First-principles data

r²SCAN gives Mg<sub>2</sub>CaBN<sub>3</sub> in P6<sub>3</sub>/mmc (remark: doubtful: so small a gap may close between the k-points) a theoretical bandgap of 0.0 eV. PET-MAD-S 1.6 (machine-learned potential) predicts that TiRuSi in Pnma (-1% strain applied along the [010] axis) has a volume per atom of 14 Å3/atom. Experiment gives unstrained TiRuSi (Ima2) a volume of 14.16 Å³/atom (diffraction). PBEsol gives Pt<sub>5</sub>Au in P-62m an electronic density of states near the Fermi level (within about 0.2 eV) of 1.708 states/eV per atom, a shear modulus (VRH average) of 50.32 GPa, a Young's modulus E in the Hill approximation of 141.8 GPa, a C<sub>11</sub> of 363.1 GPa, a C<sub>12</sub> of 240.7 GPa and a C<sub>13</sub> of 194.3 GPa. SCAN predicts that ordered Hf<sub>0.25</sub>Zr<sub>0.75</sub>N in C2/m has an electronic density of states near the Fermi level (within about 0.2 eV) of 0.307 states/eV per atom. r²SCAN predicts that SrCoNiP2 in F222 (F222 order) has an E<sub>form</sub> of -0.9 eV per atom. r²SCAN gives OsCo<sub>5</sub>Ga<sub>6</sub> in Immm an electronic density of states near the Fermi level (within about 0.4 eV) of 0.404 states/eV per atom. r²SCAN predicts that La<sub>4</sub>ZnAg<sub>2</sub>Ga in R-3m (R-3m configuration, 100% heteroatomic pairs) has an electronic density of states near the Fermi level (within about 0.4 eV) of 0.959 states/eV per atom. LDA gives MgHgZnS3 in Imm2 an E<sub>form</sub> of -0.9 eV per atom. r²SCAN gives PdNi<sub>2</sub>InSb in P3m1 an electronic density of states near the Fermi level (within about 0.2 eV) of 0.519 states/eV per atom. r2SCAN+rVV10 predicts that MoV<sub>3</sub>O<sub>8</sub> in P2/m (remark: doubtful: it includes the strain energy of another functional's geometry) has an E<sub>form</sub> of -2.6 eV per atom. PBEsol predicts that NiMo<sub>5</sub>Ir<sub>2</sub> in P-4m2 (in the unit cell of TiMo<sub>5</sub>Ir<sub>2</sub>) has an electronic density of states near the Fermi level (within about 0.2 eV) of 1.044 states/eV per atom. SG4 gives MgZn<sub>5</sub>Se<sub>6</sub> in P-62m a lowest optical-branch frequency at the BZ center (negative for an imaginary mode) of -131.8 cm^-1. PBEsol gives Fe3B in Pnma (+1% uniaxial strain along [001]) a largest B–ligand distance in the first coordination shell of 2.496 Å and a ⟨ε<sub>⊥</sub>⟩ of -0.316 %. PBEsol predicts that NbMnNiAl in F-43m has an E<sub>form</sub> of -0.3 eV per atom. GLLB-SC predicts that B<sub>2</sub>PAs in R3m (+2.4% biaxial strain in (10-10), no Poisson relaxation) has an electron band mass of 0.31 m₀. r²SCAN predicts that Sc4Fe in I4/m has an a-axis length of 8.114 Å, a c-axis lattice parameter of 3.194 Å, a crystallographic density D<sub>x</sub> of 3.723 g/cm³, a nearest-neighbor distance averaged over all atoms of 2.684 Å, a shortest Fe nearest-neighbour distance of 2.684 Å and a largest Fe–ligand distance in the first coordination shell of 2.684 Å. vdW-DF-cx gives Ni4Co2AuIn3 in Pm a total magnetic moment per atom of 0.4 Bohr magnetons per atom. r2SCAN+rVV10 predicts that Nb<sub>2</sub>GaCl<sub>6</sub> in C2/m has a mean distance between the niobium site and the 6 closest atoms of 2.511 Å. HSE06 predicts that ordered SnSe<sub>0.5</sub>Te<sub>0.5</sub> in Pmn2<sub>1</sub> has a theoretical bandgap of 0.8 eV. LDA gives HfFe<sub>2</sub> in Fd-3m (spin arrangement: tetrahedral) an electronic density of states near the Fermi level (within about 0.2 eV) of 1.254 states/eV per atom, a max. atomic spin moment m<sub>s</sub> of 0.747 Bohr magnetons and a relative energy ΔE (FM start = 0) of 44.64 meV per Fe atom. r²SCAN gives SrW<sub>2</sub>Se<sub>6</sub> in C2/m an absorption edge at α = 10 μm⁻¹ of 0.972 eV, a reflectance (589 nm) of 30.00 %, a refractive index at 589 nm of 2.828, an optical constant k at λ = 589 nm of 1.228, a refractive index at 193 nm of 1.709 and an optical constant k at λ = 193 nm of 1.553. MACE-MPA-0 (machine-learned potential) predicts that Cd7Se3Te4 in R3m has an E<sub>form</sub> of -0.5 eV per atom. PET-MAD-S 1.6 (machine-learned potential) predicts that TiPt8 in I4/mmm has a volume per atom of 15 Å3/atom. In experiments on TiPt8 (I4/mmm), the volume is 14.96 Å³/atom (diffraction). AM05 gives Cd<sub>4</sub>S<sub>2</sub>SeTe in P3m1 (remark: doubtful: so small a gap may close between the k-points) a theoretical bandgap of 0.0 eV. PBEsol predicts that ZrPdAl in Imma has an E<sub>form</sub> of -0.8 eV per atom. HSE06 gives NaLi<sub>3</sub>Nb<sub>4</sub>O<sub>12</sub> in Im-3m a crystallographic density D<sub>x</sub> of 4.199 g/cm³, a nearest-neighbor distance averaged over all atoms of 2.120 Å, an a-axis length of 7.832 Å and a mean distance between the lithium site and the 12 closest atoms of 2.768 Å. LAK gives TiSi<sub>2</sub>O<sub>6</sub> in C2 a theoretical bandgap of 4.9 eV. WC predicts that Fe<sub>3</sub>PtNi<sub>2</sub> in Cmmm has a total magnetic moment per atom of 1.6 Bohr magnetons per atom. OFR2 gives CuInSn<sub>2</sub>O<sub>6</sub> in R3 (-1% strain applied along the [11-20] axis) (remark: doubtful: the average over energy may be far from the value at the Fermi level itself, and can even change the other way) an electronic density of states near the Fermi level (within about 0.2 eV) of 0.701 states/eV per atom. MS-B86bl gives Ta<sub>8</sub>Ge in I4/mmm an electronic density of states near the Fermi level (within about 0.2 eV) of 0.904 states/eV per atom. HSE06 predicts that SrNiPdSi in P-3m1 has a theoretical bandgap of 0.0 eV. LDA predicts that PbSiC<sub>2</sub> in Pmm2 (under 2 GPa) (remark: doubtful) has an average Fermi velocity of 6.935 10⁵ m/s.